Calculated properties

Compound  Space group  Case  Method  Remark  Result  measured
TaNb$_5$Cd$_3$Ag  Amm2, No. 38  -  DFT-r2SCAN  -  volume 18.8 Å³/atom  -
Sr$_5$MgSe$_6$  C2/m, No. 12  -  DFT-PBEsol  -  volume 28.2 Å³/atom  -
CaBiSbTiO6  R3  -  rev-vdW-DF2+U  doubtful: the cell and its end members may not have kept one structure  E$_{mix}$ (ref. CaBi$_2$TiO$_6$ and CaSb$_2$TiO$_6$, both R3) 19.06 meV per atom  -
NaLiSn2I6  R3  -  HISS+SOC  -  elastic stiffness coefficient c$_{33}$ 12.57 GPa; elastic stiffness coefficient c$_{44}$ 5.05 GPa; Poisson's ratio (Hill) 0.289; longitudinal wave velocity of the polycrystalline aggregate 1.785 km/s; v$_t$ (polycrystal) 0.973 km/s; θ$_D$ from elastic constants 94.56 K  -
BaCu$_4$As$_2$  Cmmm, No. 65  +2.4% equibiaxial strain in (100), other strain components zero  DFT-HSE06  -  calculated VBM–CBM gap 0.00 eV  -
Hg$_4$Zn$_2$S$_3$Se$_3$  P3m1, No. 156  ε$_{biax}$ = -0.75% in the (0001) plane  PET-OMAD-S (machine-learned potential)  -  E$_{strain}$ 0.787 meV per atom; mean biaxial stress (tension positive) -0.684 GPa  -
BaSc$_3$Al$_8$  P3m1, No. 156  -  OFR2  -  heat of formation -0.35 eV per atom  -
InB$_3$As$_4$  R3m, No. 160  under 10 GPa pressure  DFT-PBEsol  -  min. optical phonon freq. at Γ (imag. as negative) 28.59 1/cm  -
tin selenide  P2$_1$/m, No. 11  -  rVV10  -  volume 28.5 Å³/atom  SnSe (Fm-3m): volume 27.27 Å³/atom (diffraction)
ordered AlTe$_{0.5}$S$_{0.5}$  C2/m, No. 12  -  r²SCAN+D3(BJ)  -  heat of formation -0.70 eV per atom  -
TaRuRhNi  Pmmm, No. 47  -  MACE-MPA-0 (machine-learned potential)  -  min. optical phonon freq. at Γ (imag. as negative) 107.6 1/cm  -
β-beryllium oxide  -  -1% strain applied along the [001] axis  Tersoff (force field)  -  volume 7.9 Å³/atom  unstrained BeO (P42/mnm): volume 6.97 Å³/atom (diffraction)